First-principles data

HfLuSr₃O₅N (Cc, #9) / r2SCAN / volumetric mass density 7.01 g/cm3 / energy relative to competing phases 121 meV atom⁻¹ / cohesive energy Ec 6.19 eV per atom
V₂CS₂ (P3̄m1, #164) / a learned potential, on a structure that the potential relaxed and DFT didn't / mean atomic volume of the structure optimised with a machine-learned potential and not with DFT 13.38 Å3/atom / E_f (MLIP energy and geometry, not DFT-relaxed) -0.795 eV per atom / ML-potential decomposition energy (negative if stable, structure relaxed by the potential and not by DFT) 126 meV atom⁻¹
Li2C2 (Immm) / DD-RSH-CAM / calculated bandgap energy 6.13 eV
Mo2ZnN (P63/mmc) / PBEsol / formation energy per atom -0.20 eV per atom
AlPdCuSrS₄ (I4̄, #82) / HSE06 / calculated bandgap energy 0.27 eV
SrGa₂O₄ (strontium gallate) (I4̄, #82), ion: H, by: interstitial, directions: 3 / a search for hops corrected in HSE06 (with a learned potential, which alone relaxed some or all structures) / Em (H_i, 3D, HSE06) 0.76 eV
YUO4 (Fddd) / r2SCAN / energy relative to competing phases -30 meV atom⁻¹
Ga₂MgLuSrS₆F (P312, #149) / r2SCAN+rVV10 / bulk modulus B0 56 GPa
CsCuThSe3 (Cmcm) / r2SCAN / net magnetization 0.00 μB per atom
ZrHf₂InRb₃CsSbO₁₂ (P3m1, #156) / G0W0 with spin-orbit coupling / calculated bandgap energy 5.29 eV
ThMgCu (P-62m) / r2SCAN / bulk modulus B0 72 GPa
ThO₂ (thoria) (P4₂/mnm, #136) / r2SCAN+rVV10 / calculated minimum vertical gap between the valence and conduction bands 4.72 eV [measured: ThO2 (fluorite (cubic), Fm-3m): band gap 5.4 eV (single crystal, spectroscopic ellipsometry)]